DFT results

Formula; Symmetry; System; Method; Remark; Result; lab value
TaMoN; P4/nmm; (001)-oriented surface, slab: large; RPBE; -; "E_ad of H using RPBE -0.28 eV; OH adsorption energy (RPBE) -0.868 eV; H adsorption energy minus OH adsorption energy (RPBE) 0.59 eV"; -
TaMnGe; P-62m; neutral Va_Mn center, μ_Mn at the Mn-rich limit; r2SCAN meta-GGA; -; E_form 1.22 eV; -
Nb2Te2Se; C2/m; neutral Va_Se center, μ_Se at the Se-rich limit; r2SCAN meta-GGA; -; E_form 3.29 eV; -
Y2Al3; Fdd2; -; r2SCAN meta-GGA; -; K_0 74 GPa; -
rhombohedral BiFeO3; R3c; -; r²SCAN+U+rVV10; -; net magnetic moment μ 0.00 Bohr magnetons per atom; BiFeO3 (perovskite): saturation moment per atom 0.01 μB (in a saturating field, 5 K, weak ferromagnetism of canted antiferromagnet, epitaxial film, SQUID magnetometry)
Ti2MoAu; P4/mmm; -; r2SCAN meta-GGA; -; "shear modulus 46 GPa; Young's modulus E 127 GPa"; -
Pd13Sn2; P-1; -; RPBE; on (−113); "electrochemical double layer capacitance per unit area at the RPBE level 15.3 μF/cm²; DFT-RPBE potential of zero charge (pzc) 0.13 V"; -
SrPb3S4; P4/mmm; -; r²SCAN+rVV10; -; "crystal density 6.56 g/cm^3; energy relative to competing phases 4 meV per atom; cohesive energy E_c 4.07 eV/atom"; -
HfAs2; Pnma; N_i center; r2SCAN meta-GGA; in a cell of 24 atoms; "single-atom nitrogen binding energy in the host -1.52 eV; volume change on inserting one N atom 12.8 Å³"; -
rhombohedral PbZrO3; R3m; -; r2SCAN meta-GGA; -; average volume per atom 14.7 Å^3/atom; PbZrO3 (Pbam): volume 14.27 Å³/atom (100 K, diffraction)
RbTbTe2; R-3m; (0001)-oriented surface; r²SCAN+rVV10; -; surface energy σ 0.50 J/m2; -
Cd2Si2AsP3; C2; -; evGW0; -; calculated VBM–CBM gap 2.09 eV; -